## HfSeTe in P3m1
PBE results
density of states within about 0.2 eV of the Fermi level: 0.203 states/eV per atom
mean Fermi velocity: 4.161 10⁵ m/s

## WSeTe, neutral vacancy on the Te sublattice (V_Te) in a sheet, supercell size: 36 atoms
rSCAN results
remark: doubtful
ionization energy: 5.58 eV

## RuWO5 in Pmma, Nb substituting for W, 1 in 4
PET-MAD-S 1.6 (machine-learned potential) results
substitution energy: -1.71 eV

## BAlNP in R3m, (11-20) facet, 4.7 Å thick film
PBEsol results
mean distance to the nearest neighbour: 1.687 Å
distance between the film's outermost nuclei: 3.634 Å
shortest distance between two atoms: 1.416 Å

## Ta2Nb2C3 in R3m, (11-20) facet, 6.2 Å thick film
PBEsol results
work function: 3.90 eV

## Y2CoAgBi2 in R3m
PBEsol results
bulk modulus: 79 GPa

## ordered SnSe0.5S1.5, two-dimensional (2D) nanosheet
PBEsol results
electron affinity: 5.37 eV

## IrCoCu2Al4 in P4mm
PBE results
density of states within about 0.4 eV of the Fermi level: 0.261 states/eV per atom
spin polarisation near the Fermi level: 10.08 %
largest spin moment on one atom: 0.738 μB

## ordered Ga0.5Al1.5O3 in R3, Ge substitutional on Ga (Ge_Ga), 1 out of 4
r2SCAN results
net spin moment of the cell: 1 μB
largest spin moment on one atom: 0.217 μB

## SnSe2 in I-42d, (110) surface, 13.4 Å film
PBE results
surface energy: 0.41 J/m2

## ZnSe, (110) facet, 7.9 Å thick film
PBE results
ionization energy: 5.58 eV
lab value: ionisation energy 6.82 eV ((110) face)

## Zn2SeTe in R3m
HSE06@PBE results
calculated smallest direct gap: 1.400 eV
lab value: ZnSe0.5Te0.5 (alloy, F-43m): band gap 2.12 eV

## Ta2NbSi6 in C222
PBEsol results
formation energy: -0.61 eV/atom

## InAl5P2As4 in Pmm2
PBE+D3(BJ) results
calculated widest gap near the Fermi level: 1.252 eV
calculated gap between filled and empty levels: 1.252 eV

## Nb3VN4 in P-6m2
PBE results
density of states within about 0.2 eV of the Fermi level: 0.270 states/eV per atom

## zinc-blende SiGe in F-43m, neutral Ge vacancy, 32-atom cell
PBE results
remark: doubtful: the moment doesn't fit the electron count, so bands are partly filled on this k-mesh
net spin moment of the cell: 0.665 μB
largest spin moment on one atom: 0.038 μB